Computed values

[PET-OMat-S (machine-learned potential)] Rb3K3Te2SSe3 (space group R3): atomic volume = 40.6 Å³ per atom
[r²SCAN-L] cubic MoGe (space group P2₁3): atomic volume = 15.5 Å³ per atom
[r2SCAN meta-GGA] Cd4PbS4Se (space group R3m): atomic volume = 27.7 Å³ per atom
[r2SCAN meta-GGA] Heusler TiCu₂Al, -1.5% uniaxial strain along [110]: atomic volume = 13.3 Å³ per atom; vs measured: unstrained TiCu2Al (Fm-3m): volume 13.66 Å³/atom (diffraction)
[PET-OMAD-S (machine-learned potential)] monoclinic InAl₃Sb₄ (space group Cm): atomic volume = 30.3 Å³ per atom
[DFT-LDA] CsKBrI (space group R3m): atomic volume = 40.4 Å³ per atom
[r2SCAN meta-GGA] Ca2Mg3Zn (space group R-3m): atomic volume = 25.9 Å³ per atom
[SevenNet-0+D3(BJ) (machine-learned potential)] trigonal BeCd₂Te₃ (space group P3m1), -1.2% biaxial strain in the (0001) plane: atomic volume = 29.4 Å³ per atom
[r²SCAN+rVV10] orthorhombic PtCuAl (space group Imm2): atomic volume = 13.4 Å³ per atom
[PET-OMAD-S (machine-learned potential)] fcc Cu, -1% uniaxial strain along [001]: atomic volume = 11.3 Å³ per atom; vs measured: unstrained Cu (Fm-3m): volume 11.50 Å³/atom (diffraction)
[DFT (PBEsol)] cubic In₄PN₃ (space group P4̄3m): atomic volume = 17.7 Å³ per atom
[r2SCAN meta-GGA] Ni3In (space group P63/mmc): atomic volume = 12.7 Å³ per atom
[HSE06 hybrid DFT] Zr2VC (space group P-6m2): atomic volume = 16.0 Å³ per atom
[MACE-MPA-0+D3(BJ) (machine-learned potential)] tetragonal Cu₃AgCl₄ (space group I4̄2m), -0.8% biaxial strain in the (001) plane: atomic volume = 20.6 Å³ per atom
[mBEEF] tetragonal InB₃N₄ (space group P4̄m2): atomic volume = 7.7 Å³ per atom
[mBEEF] orthorhombic CaPtPb₂O₆ (space group Cmmm), at 2.5 GPa: atomic volume = 14.0 Å³ per atom